First-principles data

We ran r²SCAN on marcasite-type RuSb2 [Pnnm] and found that its a is 5.976 Å, its lattice constant b is 6.714 Å, its cell length c is 3.214 Å, its crystal density is 8.875 g cm⁻³ and its mean nearest-neighbour (NN) spacing is 2.643 Å. Measurements on RuSb2 (Pnnm) find a = 5.951, b = 6.674, c = 3.179 Å (diffraction, on the paper's own axes) and a density of 9.063 g/cm³ (loellingite, 298 K). We ran GGA-PBEsol on monoclinic TiPtIr<sub>2</sub>Si<sub>4</sub> [Pm] and found that its DOS within ~0.2 eV of E<sub>F</sub> is 0.429 states/eV per atom. When Tl6SiGeF14 [Cmmm] (at 4.5 GPa) is calculated with revPBE, the calculated band gap E<sub>g</sub> is 3.5 eV. When rhombohedral Sb<sub>2</sub>CoFeO<sub>6</sub> [R3] is calculated with LDA+U, the magnetization M is 0.9 μ_B/atom. When chalcopyrite magnesium silicon nitride [I-42d] is calculated with revPBE (remark: doubtful: the differences between the cells may be largely numerical noise or rounding), the harmonic average of the effective mass of holes over crystal directions is 1.443 m0. When WMo [Cmmm] is calculated with GGA-PBEsol, the a is 3.146 Å, the lattice constant b is 4.459 Å, the cell length c is 4.433 Å, the crystal density is 14.95 g cm⁻³, the mean nearest-neighbour (NN) spacing is 2.718 Å and the shortest W–X distance (X in the first shell) is 2.718 Å. When cubic Mg<sub>3</sub>CdN [Pm-3m] is calculated with SevenNet-0 (machine-learned potential), the longitudinal wave speed c<sub>L</sub> in a polycrystal is 4.911 km s⁻¹, the polycrystalline transverse sound velocity is 2.380 km s⁻¹ and the elastic Debye temperature θ<sub>D</sub> is 308.6 K. When orthorhombic Sn<sub>2</sub>PbSi [Pmm2] (+0.75% biaxial strain in the (001) plane) is calculated with LAK, the strain energy is 0.809 meV per atom and the mean in-plane stress σ<sub>∥</sub> (positive = tensile) is 0.498 GPa. We ran SevenNet-l3i5 (machine-learned potential) on Cu2ScGaO4 [P-3m1] and found that its lowest optical phonon frequency at Γ (imaginary shown as negative) is 53.07 cm^-1. When alpha-germanium monoselenide [Pnma] (+1.5% uniaxial strain along [001]) is calculated with GW (G₀W₀@PBE), the calculated minimum vertical band gap is 1.186 eV. When unstrained GeSe (orthorhombic layered, Pnma) is measured, the smallest direct gap is 1.21 eV (300 K, photoreflectance). We ran PW91 on monoclinic In<sub>2</sub>GeSiO<sub>7</sub> [Cm] and found that its effective mass of electrons is 0.30 m0. When trigonal TaNb<sub>2</sub>N<sub>3</sub> [P-3m1] is calculated with LDA, the DOS within ~0.2 eV of E<sub>F</sub> is 0.430 states/eV per atom. When rhombohedral CdSn<sub>3</sub>S<sub>4</sub> [R-3m] is calculated with PET-MAD-S 1.6 (machine-learned potential), the V/N is 24 Å3/atom. We ran r²SCAN+D3(BJ)-ATM on orthorhombic AlB<sub>3</sub>N<sub>4</sub> [Imm2] (at 2 GPa) and found that its effective mass of electrons is 0.62 m0. We ran HSE on trigonal Ge<sub>7</sub>Si<sub>5</sub> [P3m1] and found that its calculated minimum vertical band gap is 0.961 eV. We ran PBE+D3(BJ) on ZrS2 [P-3m1] and found that its lowest optical phonon frequency at Γ (imaginary shown as negative) is 157.8 cm^-1. When L12 PdCu<sub>3</sub> is calculated with MS2 (remark: doubtful), the ⟨v<sub>F</sub>⟩ is 6.068 10⁵ m/s. When tetragonal ordered SrHf<sub>0.5</sub>Zr<sub>0.5</sub>O<sub>3</sub> [P4/mmm] (at 2 GPa) is calculated with PET-MAD-S 1.6 (machine-learned potential), the V/N is 14 Å3/atom. We ran GGA-PBEsol on monoclinic ordered In<sub>0.5</sub>GaAl<sub>0.5</sub>O<sub>3</sub> [Cm] and found that its a is 12.52 Å, its lattice constant b is 3.115 Å, its cell length c is 5.882 Å, its crystal density is 5.595 g cm⁻³, its mean nearest-neighbour (NN) spacing is 1.859 Å and its interaxial angle β in the conventional cell is 102.6 deg. When tetragonal Sr<sub>2</sub>HfPbO<sub>6</sub> [P4/mmm] is calculated with GGA-PBE, the crystal density is 7.335 g cm⁻³, the mean nearest-neighbour (NN) spacing is 2.252 Å, the a is 5.940 Å, the cell length c is 4.215 Å and the average distance from the Pb site to its 6 nearest neighbors is 2.135 Å. We ran HSEsol on tetragonal ordered YAl<sub>0.5</sub>In<sub>0.5</sub>N<sub>2</sub> [I-4m2] and found that its calculated minimum vertical band gap is 2.753 eV. When monoclinic LaYRu<sub>4</sub>As<sub>4</sub> [C2/m] is calculated with MACE-MPA-0 (machine-learned potential), the V/N is 18 Å3/atom. We ran r²SCAN on trigonal Cr<sub>2</sub>Ag<sub>5</sub>O<sub>6</sub> [P-31m] and found that its magnetization M is 0.4 μ_B/atom. We ran PBEsol+D3(BJ) on rock-salt SrS [Fm-3m] (+1% uniaxial strain along [001]) and found that its V/N is 26 Å3/atom. Experimentally, unstrained SrS (Fm-3m) has a volume of 27.14 Å³/atom (diffraction). We ran rSCAN on tetragonal Pt<sub>2</sub>NiCu<sub>9</sub> [P4/mmm] (+3.6% shear strain between [001] and [100]) (remark: doubtful) and found that its DOS within ~0.4 eV of E<sub>F</sub> is 0.427 states/eV per atom. When rhombohedral TiZr<sub>2</sub>Al [R-3m] (-0.8% uniaxial strain along [11-20]) is calculated with GGA-PBE, the ⟨ε<sub>⊥</sub>⟩ is 0.336 %. When rhombohedral Cu<sub>3</sub>TaSe<sub>3</sub>S [R3m] is calculated with GGA-PBE, the calculated minimum vertical band gap is 2.075 eV. When tetragonal In<sub>3</sub>PAs<sub>2</sub> [I-4m2] is calculated with GGA-PBEsol (remark: without LO-TO splitting), the highest Γ-point phonon frequency is 296 cm^-1. We ran PBE+D3 on AlN (aluminium nitride) (+1.6% biaxial strain in the (11-20) plane) and found that its lowest optical phonon frequency at Γ (imaginary shown as negative) is 231.8 cm^-1. We ran MACE-MPA-0 (machine-learned potential) on rhombohedral Li<sub>2</sub>Ni<sub>3</sub>SbO<sub>8</sub> [R-3m] and found that its V/N is 10 Å3/atom. When monoclinic Ti<sub>3</sub>IrSi<sub>4</sub> [Pm] (-2% uniaxial strain along [001]) is calculated with GGA-PBEsol, the V/N is 14 Å3/atom. We ran r²SCAN on rhombohedral SnSb<sub>2</sub>Se<sub>2</sub>Te<sub>2</sub> [R-3m] (+1.6% biaxial strain in the (0001) plane) and found that its out-of-plane strain ε<sub>⊥</sub> for the (0001) orientation is -1.964 %.